First-principles data

rhombohedral BiFeO3 (R3c), +3.6% shear strain between [1-100] and [11-20]; PBEsol; calculated smallest direct gap: 0.855 eV
chalcopyrite CuInS2 (I-42d), at 4.5 GPa; HSE06; calculated smallest direct gap: 1.481 eV [experiment: CuInS2 (I-42d) at ambient pressure: band gap = 1.55 eV (bulk)]
orthorhombic Cs2NiBi2 intermetallic (Cmcm, orthorhombic), at the lattice parameters of Cs2PdBi2; r2SCANh; calculated smallest direct gap: 1.302 eV
SrAg2SnS4 (I222), -2.4% uniaxial strain along [010]; N12-SX; calculated smallest direct gap: 1.870 eV
monoclinic SnBaSb2O8 (C2/m, monoclinic); r²SCAN; calculated smallest direct gap: 2.591 eV
HP-clinoenstatite magnesium metasilicate, under biaxial strain of +2% in the (100) plane; r²SCAN; calculated smallest direct gap: 5.564 eV [experiment: unstrained MgSiO3 (enstatite, Pbca): band gap = 8.8 eV (300 K, normal-incidence specular reflectance)]
rhombohedral lithium tantalum sulfide LiTaS3 (R3c, rhombohedral); GW (G0W0 from r2SCAN); calculated smallest direct gap: 1.301 eV
orthorhombic copper(I) dicyanamide (CuC2N3) (Cmcm, orthorhombic); HSE06+D3; calculated smallest direct gap: 4.139 eV
PbI2, sheet; WC; calculated smallest direct gap: 2.792 eV
monoclinic GaAl2InAs2P2 (Cm, monoclinic); LDA; calculated smallest direct gap: 0.770 eV
triclinic SrAsP2 (P-1, triclinic); TASK; calculated smallest direct gap: 1.600 eV
trigonal USb2O6 (P-3m1, trigonal); DD-RSH-CAM; calculated smallest direct gap: 2.823 eV
orthorhombic Bi2GeO5 (Cmc2_1, orthorhombic), under biaxial strain of -3% in the (001) plane; PBEsol; calculated smallest direct gap: 2.393 eV [experiment: Bi2GeO5 (orthorhombic, Cmc21): optical gap = 3.35 eV (powder, nanostructure, from absorption edge near 370 nm, nanosheet microflowers, UV-vis diffuse reflectance)]
tetragonal InCuBa2O3S (P4/nmm, tetragonal); MN15; calculated smallest direct gap: 3.373 eV; median of the energy distribution of optical transitions: 9.694 eV
triclinic C22H32Se4 (P-1, triclinic); HSE06+D3(BJ); calculated smallest direct gap: 2.451 eV; hole conductivity effective mass (directional harmonic mean): 1.842 m0
monoclinic scandium orthoniobate (ScNbO4) (C2/c, monoclinic); DD-RSH-CAM; calculated smallest direct gap: 5.964 eV [experiment: ScNbO4 (monoclinic wolframite-type, P2/c): band gap = 4.8 eV (powder, UV-vis diffuse reflectance)]